DFT results

Within SevenNet-0 (machine-learned potential), TiTaC2 [P4/mmm] is found to have a V/N of 10.8 Å³/atom. ordered SnS$_{0.5}$Se$_{1.5}$ [P$\bar{3}$m1] (P-3m1 order with 12% unlike pairs) was studied in r2SCAN+D3(BJ), where its V/N equals 25.4 Å³/atom. Within PBE+D3(BJ), 4H-ZnS (started as P63mc (form 2)) is found to have a calculated lowest direct bandgap of 2.259 eV. Measurements on it find a band gap of 3.85 eV (4H). Within LDA, B$_2$NP [P$\bar{3}$m1] is found to have a formation energy from the elements of 0.94 eV per atom. ordered Zr$_{1.5}$Ti$_{1.5}$Hg [R32] was studied in PET-OMat-S (machine-learned potential), where its bulk modulus K equals 109 GPa. Within r²SCAN, zircon-type LuVO$_4$ [I4$_1$/amd] is found to have a hole conductivity effective mass (directional harmonic mean) of 6.675 mₑ. Within PBEsol, hexagonal WSi$_2$ [P6$_2$22] (remark: doubtful: it includes the strain energy of another functional's geometry) is found to have an energy relative to the MoSi$_2$-type phase of 67.95 meV per atom. Within PBE, TiTaNbAl9 [Fmm2] is found to have a V/N of 16.0 Å³/atom. Within PBEsol, Li$_2$AuP [P6$_3$/mmc] (-1.2% biaxial strain in the (0001) plane) is found to have a V/N of 14.7 Å³/atom. Ti$_5$TaAl$_2$C$_4$ [P3m1] (+1.2% biaxial strain in the (0001) plane) was studied in PET-OMat-S (machine-learned potential), where its strain-induced change in total energy equals 4.134 meV per atom and its half-trace of the in-plane stress tensor (compression negative) equals 4.220 GPa. Eu2AgCuAs2 [P-6m2] was studied in PBE, where its magnetic moment per atom equals 2.34 μ_B/atom. Within LDA (VWN), ZrSnTe4 [P-3m1] is found to have a density of states N(E) averaged over approximately E$_F$ ± 0.2 eV of 0.388 states/eV per atom. Ca$_2$SnPBr$_3$ [P4/mmm] was studied in PET-OMat-S (machine-learned potential), where its formation energy from the elements equals -1.40 eV per atom. LaBiAl$_2$O$_6$ [P4/nbm] was studied in vdW-DF-cx, where its calculated band gap equals 2.82 eV. Within SevenNet-0 (machine-learned potential), MoAs [I4$_1$md] is found to have a formation energy from the elements of -0.16 eV per atom. CuAu-type CuInS$_2$ (+2% uniaxial strain along [100]) was studied in PBEsol (remark: without LO-TO splitting), where its top zone-centre optical mode equals 299 cm-1. As measured, unstrained CuInS2 (I-42d) has a highest zone-centre phonon of 328 cm⁻¹ (infrared spectroscopy). Within rev-vdW-DF2, CaTl$_2$C$_2$ [P$\bar{3}$m1] (remark: doubtful) is found to have a density of states N(E) averaged over approximately E$_F$ ± 0.2 eV of 0.032 states/eV per atom. SnSSe [P-6m2] (on the lattice of MoSSe) was studied in PBEsol, where its density of states N(E) averaged over approximately E$_F$ ± 0.2 eV equals 0.450 states/eV per atom. InBSb$_2$ [P3m1] was studied in PET-OMAD-S (machine-learned potential), where its elastic stiffness constant C$_{44}$ equals 23.70 GPa, its Hill-averaged Poisson ratio equals 0.328, its H$_V$ (empirical estimate) equals 3.277 GPa, its longitudinal wave velocity of the polycrystalline aggregate equals 3.723 km s⁻¹, its polycrystalline shear wave velocity equals 1.883 km s⁻¹ and its Debye temperature from elastic wave velocities equals 214.8 K. Within HSE06, a sheet of VOBr (on the lattice of TiOBr) is found to have a maximum site-projected spin moment of 1.881 μ_B. CoCu$_2$ [Fm$\bar{3}$m] was studied in optB86b-vdW, where its calculated band gap equals 0.00 eV. Within rev-vdW-DF2, TiSiTe$_2$ [Pmm2] (at 4.5 GPa) is found to have a DOS at the Fermi level of 0.531 states/eV per atom. Within PET-OMAD-S (machine-learned potential), Ca$_2$AsH [P4/mmm] is found to have an elastic stiffness constant C$_{44}$ of 21.87 GPa, a Hill-averaged Poisson ratio of 0.223, a longitudinal wave velocity of the polycrystalline aggregate of 5.440 km s⁻¹, a polycrystalline shear wave velocity of 3.249 km s⁻¹ and a Debye temperature from elastic wave velocities of 386.9 K. ordered Sn$_{0.5}$Ge$_{0.25}$Si$_{0.25}$ [R3m] (at 1.5 GPa) was studied in GFN1-xTB (tight binding), where its V/N equals 27.3 Å³/atom.